BiBaO<sub>2</sub>I [I4mm] ([100], [001] shear strain component = +2.25%) was studied in hybrid DFT (HSE06), where its computed lowest direct band-gap energy E<sub>dir</sub> equals 3.120 eV. Within hybrid DFT (HSE06), MgBaS<sub>2</sub> [Cmcm] is found to have a computed lowest direct band-gap energy E<sub>dir</sub> of 3.447 eV. CdSiTeO<sub>6</sub> [P312] was studied in r2SCAN0, where its computed lowest direct band-gap energy E<sub>dir</sub> equals 6.361 eV. Within DD-RSH-CAM+SOC, BiSbIn2O6 [Pmn21] (-1% uniaxial strain along [001]) is found to have a computed lowest direct band-gap energy E<sub>dir</sub> of 3.629 eV. Within QSGW, ScYO<sub>3</sub> [Imma] is found to have a computed lowest direct band-gap energy E<sub>dir</sub> of 6.542 eV. Sc2SrSnO6 [R3] (on the lattice of Sc2CaSnO6) was studied in DFT-PBEsol, where its computed lowest direct band-gap energy E<sub>dir</sub> equals 3.499 eV. Within hybrid DFT (HSE06), Mg<sub>2</sub>Sr<sub>3</sub>BaSb<sub>4</sub> [Cm] is found to have a computed lowest direct band-gap energy E<sub>dir</sub> of 1.712 eV. SrP<sub>3</sub> [C2/m] was studied in r2SCAN+SOC, where its computed lowest direct band-gap energy E<sub>dir</sub> equals 1.141 eV. w-BN [P6<sub>3</sub>mc] (+1.2% [1-100] uniaxial strain) was studied in B3LYP, where its computed lowest direct band-gap energy E<sub>dir</sub> equals 10.21 eV. Experimentally, BN (hexagonal (layered), P63/mmc) has a smallest direct gap of 6.42 eV (film, 300 K, photocurrent excitation spectroscopy). Al<sub>4</sub>In<sub>4</sub>P<sub>3</sub>As<sub>5</sub> [Cm] was studied in PBE0, where its computed lowest direct band-gap energy E<sub>dir</sub> equals 2.280 eV. K<sub>2</sub>RbNaOI<sub>2</sub> [I4mm] was studied in PBEsol0, where its computed lowest direct band-gap energy E<sub>dir</sub> equals 3.135 eV. BiSeBr [P2<sub>1</sub>/m] ([010], [100] shear strain component = +1.12%) was studied in B3LYP, where its computed lowest direct band-gap energy E<sub>dir</sub> equals 2.673 eV. Experimentally, BiSeBr (Pnma) has a smallest direct gap of 1.54 eV (film, room-temperature photoluminescence peak). Al<sub>2</sub>Sr<sub>2</sub>Si<sub>2</sub>PN<sub>5</sub> [P1] was studied in hybrid DFT (HSE06), where its computed lowest direct band-gap energy E<sub>dir</sub> equals 3.821 eV. Within hybrid DFT (HSE06), Mg<sub>2</sub>GeO<sub>4</sub> [Imma] (pressurized to 8 GPa) is found to have a computed lowest direct band-gap energy E<sub>dir</sub> of 5.137 eV. Measurements on Mg2GeO4 (spinel, Fd-3m) find an optical gap of 5.1 eV (film, spectroscopic ellipsometry). RbCsHOCl [P1] ((001) in-plane biaxial strain of +1.5%, no out-of-plane cell relaxation) was studied in evGW0@r2SCAN, where its computed lowest direct band-gap energy E<sub>dir</sub> equals 6.063 eV. Within hybrid DFT (HSE06), spinel In<sub>2</sub>CdO<sub>4</sub> (+0.5% [001] uniaxial strain) is found to have a computed lowest direct band-gap energy E<sub>dir</sub> of 2.614 eV, an elastic strain energy of 0.106 meV atom⁻¹ and an applied uniaxial stress (σ > 0 for tension) of 0.483 GPa. Li2PbO3 [C2/c] was studied in CAM-B3LYP, where its computed lowest direct band-gap energy E<sub>dir</sub> equals 5.606 eV. Within hybrid DFT (HSE06), IrSbP [P2<sub>1</sub>/c] is found to have a computed lowest direct band-gap energy E<sub>dir</sub> of 1.479 eV. Within HSE12, SnMgPAs [I2<sub>1</sub>2<sub>1</sub>2<sub>1</sub>] is found to have a computed lowest direct band-gap energy E<sub>dir</sub> of 1.930 eV. Within optB86b-vdW, Sb4S5 [P21] is found to have a computed lowest direct band-gap energy E<sub>dir</sub> of 1.541 eV. ordered Sr<sub>0.75</sub>Ca<sub>0.25</sub>Br<sub>2</sub> [I4/mmm] (+3% [001] uniaxial strain) was studied in r2SCAN+rVV10, where its computed lowest direct band-gap energy E<sub>dir</sub> equals 4.531 eV. CuLi<sub>4</sub>NF<sub>2</sub> [Immm] was studied in hybrid DFT (HSE06), where its computed lowest direct band-gap energy E<sub>dir</sub> equals 2.570 eV. Hg<sub>2</sub>Cd<sub>3</sub>S<sub>4</sub>Te [Imm2] (pressurized to 4 GPa) was studied in hybrid DFT (HSE06), where its computed lowest direct band-gap energy E<sub>dir</sub> equals 0.860 eV. TeO<sub>3</sub> [R-3c] (+0.8% [0001] uniaxial strain) was studied in hybrid DFT (HSE06), where its computed lowest direct band-gap energy E<sub>dir</sub> equals 2.873 eV.